Simulation summary

| compound | space group | case | measured | functional | remark | result |
|---|---|---|---|---|---|---|
| Ga6 Se7 | P21/m | at 4 GPa | - | GGA-PBEsol | - | lattice constant a 8.603 Å; lattice constant b 3.764 Å; lattice constant c 16.07 Å; density 6.292 g/cm³; mean distance to the nearest neighbour 2.521 Å; shortest distance from Se to its first shell of neighbours 2.468 Å |
| Ga2 Sb2 Se1 Te5 | Pm | - | - | PBE+D3(BJ) | - | density of states within about 0.2 eV of the Fermi level 0.320 states/eV per atom |
| MoO3 | - | sheet, +2.4% biaxial strain in its plane | - | GGA-PBEsol | - | computed band gap 2.0 eV |
| C1 O8 Si2 Ti1 | P3 | - | - | MACE-MPA-0+D3(BJ) (machine-learned potential) | without LO-TO splitting | highest zone-center phonon frequency 1167 cm-1 |
| Cd1 Mg2 O4 Zn1 | P4/mmm | at 12 GPa | - | GGA-PBEsol | - | lattice constant a 4.308 Å; lattice constant c 4.308 Å; density 6.031 g/cm³; mean distance to the nearest neighbour 2.154 Å; shortest distance from Mg to its first shell of neighbours 2.154 Å; longest distance from Mg to its first shell of neighbours 2.154 Å |
| Ge3 O8 Si1 | C2/m | uniaxially strained by +1.5% along [100] | - | GGA-PBEsol | - | mean electron effective mass 0.29 m_e |
| Li9 N1 P2 | R-3m | (10-10) in-plane biaxial strain of +3% | - | GGA-PBEsol | doubtful | mean electronic relative permittivity 5.739; long-wavelength refractive index (mean over directions) 2.396 |
| α-Ti | P63/mmc | - | volume = 17.66 Å³/atom (diffraction) | MEAM (force field) | - | volume 18 Å³/atom |
| Ag1 Al6 Co1 Cu2 | P3m1 | uniaxially strained by +1.6% along [0001] | - | SevenNet-l3i5 (machine-learned potential) | - | energy relative to the unstrained cell 1.119 meV/atom; uniaxial stress, positive in tension 1.409 GPa |
| Al2 Ga1 In4 P7 | R3m | ε = -3% along [0001], all other strain components zero | - | GGA-PBEsol | - | mean electron effective mass 0.15 m_e |
| Ba2 O6 Sn1 Ti1 | P4/mmm | +3% biaxial strain in (110), no Poisson relaxation | - | PET-OMAD-S (machine-learned potential) | - | energy relative to the unstrained cell 25.57 meV/atom; mean in-plane stress, positive in tension 9.478 GPa |
| Cu1 Ni1 | P4/nmm | - | - | r²SCAN | doubtful: it includes the strain energy of another functional's geometry | formation energy 0.0 eV/atom |
| hexagonal GeSb4Te7 | P-3m1 | (0001) in-plane biaxial strain of -1.2% | - | rVV10 | - | strain normal to the (0001) plane 1.306 % |
| Bi1 Li1 O7 V2 | C2 | - | - | MACE-MPA-0 (machine-learned potential) | - | volume 15 Å³/atom |
| Cd2 K1 O3 Rb1 | R-3m | - | - | MACE-MPA-0 (machine-learned potential) | without LO-TO splitting | highest zone-center phonon frequency 644 cm-1 |
| SnSiC2 | P-4m2 | -0.5% biaxial strain in the (100) plane | - | GW (G₀W₀@PBE) | - | computed band gap 1.7 eV |